Calculated properties

Calculations on Ge substituting for Al (Ge_Al) (site 2 of 3) in rhombohedral GaAl3O6 (space group R3) (1 in 12) with HSE06 yield a calculated largest energy gap near the Fermi level of 3.725 eV, a calculated occupied-unoccupied gap of 1.172 eV, a net spin magnetisation per cell of 0.988 μB and a maximum spin magnetic moment on a single atom of 0.363 μB. Measurements on GaAl3O6 (alloy, R-3c) find a band gap of 7.88 eV (film, XPS energy-loss onset).
Calculations on Tl2As2SnS6 (space group P-3) with HSE06@PBE yield a calculated largest energy gap near the Fermi level of 1.647 eV and a calculated occupied-unoccupied gap of 1.647 eV. Measurements on Tl2As2SnS6 (P-3) find a band gap of 1.68 eV (powder, diffuse reflectance).
Calculations on monoclinic In4AlP5 (space group Cm) with HSE06 yield a calculated largest energy gap near the Fermi level of 1.824 eV and a calculated occupied-unoccupied gap of 1.824 eV. As measured, Al0.2In0.8P (P63mc) has a band gap of 1.8 eV (nanostructure, 300 K, broad cathodoluminescence peak assigned to the shell).
With PBE0, we obtain for WMoO6 (space group P4mm) a calculated largest energy gap near the Fermi level of 1.922 eV and a calculated occupied-unoccupied gap of 1.922 eV.
Calculations on Ga substituting for Ge (site 2 of 7) in Ge7Si (space group P3m1) (3.57% Ga) with MS2 yield a calculated largest energy gap near the Fermi level of 0.279 eV and a calculated occupied-unoccupied gap of 0.000 eV.
Calculations on Si substituting for Al in wurtzite AlAs (space group P63mc) (12.5% Si) with AM05 yield a calculated largest energy gap near the Fermi level of 0.631 eV and a calculated occupied-unoccupied gap of 0.000 eV. Measurements on undoped AlAs (F-43m) find a band gap of 2.17 eV (300 K).
With optB86b-vdW, we obtain for Al substituting for Sn (Al_Sn) (9-fold site) in monoclinic ferroelectric SnPS3 (25% Al) a calculated largest energy gap near the Fermi level of 1.050 eV and a calculated occupied-unoccupied gap of 0.339 eV.
With SCAN, we obtain for monoclinic W2Mo2Se5Te3 (space group Cm) a calculated largest energy gap near the Fermi level of 0.918 eV and a calculated occupied-unoccupied gap of 0.918 eV.